Q: What does RPBE give for Ga₄S₇Sn (space group Pc, #7)?
A: The lattice constant a is 7.518 Å, the lattice constant b is 6.640 Å, the lattice constant c is 12.938 Å and the cell angle β is 105.09 degrees.
Measurements on it find a = 7.269, b = 6.361, c = 12.408 Å (293 K, X-ray diffraction, on the paper's own axes).

Task: estimate the HSE06 result for phenacite-type GeO₄Zn₂ (structure from r2SCAN relaxation).
Answer: calculated least direct gap 4.07 eV
When it is measured, the band gap is 4.68 eV.

Q: What does vdW-DF3-opt2 give for B1 FRb?
A: The formation energy is -2.81 eV/atom.
Experimentally, it has a formation enthalpy of -558 kJ/mol (298 K, thermochemical tables).

Q: What does HSE06+D3 give for xenotime-type O₄PSc?
A: The calculated band gap is 6.81 eV.
In the lab, it shows an optical gap of 7.5 eV (powder, exciton peak in VUV luminescence excitation spectrum).

Q: What does r2SCAN give for Cr₂HgS₄ (space group Fd3̄m, #227) (remark: without LO-TO splitting)?
A: The highest zone-center phonon frequency is 382 cm-1.

Task: estimate the r²SCANh result for CaO₆V₂ (space group C2/m, #12) (remark: of the electrons alone, at long wavelengths).
Answer: refractive index 1.88 and birefringence 0.199

Task: estimate the SCAN result for livingstonite HgS₈Sb₄.
Answer: volume 24.7 Å³/atom
As measured, it has a volume of 24.23 Å³/atom (diffraction).

Task: estimate the revTPSS result for CoSc₂ (space group I4/mcm, #140).
Answer: volume 18.1 Å³/atom
In the lab, CoSc2 (I4/mcm) shows a volume of 19.04 Å³/atom (diffraction).

Q: What does r²SCAN+rVV10 give for Li₂O₃Si (space group Cmc2₁, #36)?
A: The cohesive energy is 5.53 eV per atom.

Q: What does revTPSS give for SrFe2As2 (space group I4/mmm)?
A: The lattice constant a is 3.891 Å and the lattice constant c is 12.193 Å.
Measurements on it find a = 3.929, c = 12.317 Å.

Task: estimate the optB86b-vdW result for rhombohedral Sb₂Te₃.
Answer: calculated band gap 0.00 eV
When it is measured, the band gap is 0.3 eV (rhombohedral).

Task: estimate the RPBE result for pyrochlore O₇Ti₂Yb₂.
Answer: net magnetic moment 0.18 μB/atom